| formula | symmetry | case | observed | theory | remark | result |
|---|---|---|---|---|---|---|
| hexagonal ZrNiGa | #189 | - | - | DFT (r2SCAN) | - | cell length a 6.848 Å; unit-cell edge length c 3.444 Å |
| orthorhombic Y2AgNi3Ge4 | #21 | Hf_Y center, 1 in 6 | - | DFT (r2SCAN) | - | cell length a 5.761 Å; lattice parameter b 5.793 Å; unit-cell edge length c 9.824 Å; ⟨dNN⟩ (dopant site, 17-fold coordination) 3.141 Å; change in average atomic volume -1.417 % |
| monoclinic ScAgSn2Se4 | #10 | Au_Ag center, 1 in 4 | - | DFT (r2SCAN) | doubtful: the cells may differ in a second way, such as a distortion that only some of them made, so their differences needn't come from the stated change | cell length a 7.278 Å; lattice parameter b 4.057 Å; unit-cell edge length c 7.321 Å; ⟨dNN⟩ (dopant site, 6-fold coordination) 2.921 Å; change in average atomic volume 2.510 % |
| G-phase MnAl12 | - | Pb_Mn center, 1 in 4 | - | DFT (r2SCAN) | - | cell length a 7.518 Å; ⟨dNN⟩ (dopant site, 12-fold coordination) 2.950 Å; change in average atomic volume 4.221 % |
| monoclinic Cs6Fe2O5 | #8 | Al_Fe center (site 1 of 2), 1 in 4 | - | DFT (PBEsol) | - | cell length a 7.409 Å; lattice parameter b 12.09 Å; unit-cell edge length c 7.271 Å; ⟨dNN⟩ (dopant site, 3-fold coordination) 1.768 Å; change in average atomic volume 0.843 % |
| tetragonal Al4P3As | #121 | - | - | DFT (r2SCAN) | - | cell length a 5.525 Å; unit-cell edge length c 11.03 Å |
| hexagonal IrGa2 | #189 | - | - | DFT (r2SCAN) | - | cell length a 7.093 Å; unit-cell edge length c 3.064 Å; crystal density 12.38 g cm⁻³; average nearest-neighbour interatomic distance 2.581 Å; shortest interatomic contact 2.532 Å |
| trigonal Zr3Fe2Cu2P4 | #164 | - | - | DFT (r2SCAN) | - | cell length a 3.728 Å; unit-cell edge length c 13.38 Å |
| cubic NbIrCo4 | #216 | Ni_Co center, 1 in 16 | - | DFT (r2SCAN) | - | cell length a 6.669 Å; ⟨dNN⟩ (dopant site, 6-fold coordination) 2.374 Å; change in average atomic volume -0.195 % |
| tetragonal YCuOSe | #129 | - | a = 3.881, c = 8.743 Å | hybrid DFT (HSE06) | - | cell length a 3.875 Å; unit-cell edge length c 8.782 Å; crystal density 6.232 g cm⁻³; average nearest-neighbour interatomic distance 2.373 Å; shortest interatomic contact 2.229 Å |
| chalcopyrite AgInS2 | I-42d | Na substituting for Ag, 10% Na | - | hybrid DFT (HSE06) | - | cell length a 5.946 Å; unit-cell edge length c 11.32 Å; ⟨dNN⟩ (dopant site, 4-fold coordination) 2.692 Å; change in average atomic volume 0.760 % |
| orthorhombic KTl4Br5 | #71 | Se_Br center (site 1 of 3), 1 in 15 | - | DFT (r2SCAN) | - | cell length a 4.658 Å; lattice parameter b 6.632 Å; unit-cell edge length c 23.51 Å; ⟨dNN⟩ (dopant site, 6-fold coordination) 3.146 Å; change in average atomic volume -2.010 % |